First-principles data

* Ti4NbAl2C3 (R3m), P-for-C substitution (site 1 of 3), 1 in 12: PBEsol unit-cell parameter a 3.083 Å, c-axis length 48.58 Å, mean distance between the dopant and its 6 nearest neighbours 2.286 Å, change in average atomic volume 2.126 %
* L12 TaCo3: PBE unit-cell parameter a 3.640 Å, mass density 12.32 g/cc, mean nearest-neighbor separation 2.574 Å, shortest interatomic distance 2.574 Å [lab value: a = 3.67 Å (diffraction), density 12.25 g/cm³ (α, Cu3Au type, X-ray density, metastable phase, X-ray diffraction)]
* Na2Li2TeSe (R3m), Zn substituting for Na (next to 6 Li, 1 Se and 3 Te), 25% Zn: PBEsol unit-cell parameter a 4.756 Å, c-axis length 22.08 Å, mean distance between the dopant and its 10 nearest neighbours 3.101 Å, change in average atomic volume -2.757 %
* Pt2Pd4Si3 (Amm2), Sb-for-Si substitution (next to 5 Pd and 4 Pt), 16.7% Sb: r2SCAN unit-cell parameter a 3.698 Å, unit-cell parameter b 11.39 Å, c-axis length 6.448 Å, mean distance between the dopant and its 9 nearest neighbours 2.647 Å, change in average atomic volume 5.056 %
* moncheite (platinum ditelluride): PBE unit-cell parameter a 4.082 Å, c-axis length 5.335 Å, mass density 9.715 g/cc, mean nearest-neighbor separation 2.721 Å, shortest interatomic distance 2.721 Å [lab value: a = 4.018, c = 5.212 Å (CdI2 type), density 9.8 g/cm³ (CdI2 type, single crystal, slightly Pt-deficient, trace S, hydrostatic weighing)]
* 2H-SiC (P63mc), B substituting for C, 1 in 18: PBEsol unit-cell parameter a 3.090 Å, c-axis length 5.092 Å, mean distance between the dopant and its 4 nearest neighbours 1.941 Å, change in average atomic volume 1.238 %
* ZrTiTaN3 (P3m1): PBEsol unit-cell parameter a 3.094 Å, c-axis length 7.599 Å
* 4H-ZnS (P63mc), under +1.6% of biaxial strain in the (0001) plane: PBEsol unit-cell parameter a 3.847 Å, c-axis length 12.27 Å [lab value: unstrained ZnS (4H, P63mc): a = 3.82, c = 12.48 Å]
* TiMoCN (P3m1): PBE unit-cell parameter a 2.910 Å, c-axis length 5.584 Å, mass density 6.888 g/cc, mean nearest-neighbor separation 2.169 Å, average distance d_avg from Mo to the 6 nearest atoms 2.160 Å
* In3PAs2 (Imm2), Ge-for-In substitution (next to 2 As and 2 P), 16.7% Ge: r2SCAN unit-cell parameter a 4.291 Å, unit-cell parameter b 12.74 Å, c-axis length 5.954 Å, mean distance between the dopant and its 4 nearest neighbours 2.490 Å, change in average atomic volume -1.448 %
* HfZrSe2Te2 (P2/m): PBE+D3(BJ) unit-cell parameter a 6.421 Å, unit-cell parameter b 3.755 Å, c-axis length 6.592 Å, angle between the a and c axes of the conventional cell 91.72 degrees
* 3C-germanium carbide, B-for-C substitution, 1 in 16: r2SCAN unit-cell parameter a 4.588 Å, mean distance between the dopant and its 4 nearest neighbours 2.009 Å, change in average atomic volume 1.102 %
* GaAlNAs (P3m1): PBEsol unit-cell parameter a 3.519 Å, c-axis length 5.996 Å
* Y2Sc2InN5 (C2/m), C-for-N substitution (next to 2 In, 1 Sc and 3 Y), 1 in 15: PBE unit-cell parameter a 10.94 Å, unit-cell parameter b 3.344 Å, c-axis length 8.225 Å, mean distance between the dopant and its 6 nearest neighbours 2.391 Å, change in average atomic volume 0.849 %
* TiTa3C4 (Pmmm), Nb-for-Ta substitution (site 2 of 2), 1 in 12: PBE unit-cell parameter a 3.143 Å, unit-cell parameter b 4.443 Å, c-axis length 6.285 Å, mean distance between the dopant and its 6 nearest neighbours 2.246 Å, change in average atomic volume 0.026 %
* InAs (Imm2), Si substituting for In, under +2.25% of biaxial strain in the (110) plane, 1 in 16: PBE unit-cell parameter a 4.289 Å, unit-cell parameter b 4.463 Å, c-axis length 6.312 Å, mean distance between the dopant and its 4 nearest neighbours 2.469 Å, change in average atomic volume -0.612 %
* epsilon-triiron nitride, C-for-N substitution, 16.7% C: PBEsol unit-cell parameter a 4.577 Å, c-axis length 4.264 Å, mean distance between the dopant and its 6 nearest neighbours 1.890 Å, change in average atomic volume 0.028 %
* rock salt thallous chloride (Fm-3m): PBEsol unit-cell parameter a 6.333 Å [lab value: TlCl (Fm-3m): a = 6.3 Å (film)]
* Ba2IrO4, (001)-oriented film, about 13 Å thick (on the ordered crystal's own axes): LDA unit-cell parameter a 3.962 Å, mean nearest-neighbor separation 2.189 Å, thickness d from the bottommost to the topmost atom 10.58 Å
* Al2O3 (R3m), Cd substituting for Al (5-fold site), 1 in 14: r2SCAN unit-cell parameter a 3.047 Å, c-axis length 17.60 Å, mean distance between the dopant and its 5 nearest neighbours 2.083 Å, change in average atomic volume 4.610 %
* In4TeSeS2 (P3m1), Sb-for-S substitution (site 2 of 2), 1 in 8: PBE+D3(BJ) unit-cell parameter a 4.076 Å, c-axis length 16.68 Å, mean distance between the dopant and its 3 nearest neighbours 2.768 Å, change in average atomic volume 2.125 %
* Pt3Pd3GeSi2 (Amm2): PBEsol unit-cell parameter a 3.488 Å, unit-cell parameter b 11.31 Å, c-axis length 6.594 Å
* MgFe2O3 (I4/mmm): PBEsol unit-cell parameter a 2.970 Å, c-axis length 12.91 Å, mass density 5.365 g/cc, mean nearest-neighbor separation 2.093 Å, shortest interatomic distance 2.081 Å
* Be2SiGeAs4 (I-4): PBE unit-cell parameter a 5.409 Å, c-axis length 10.85 Å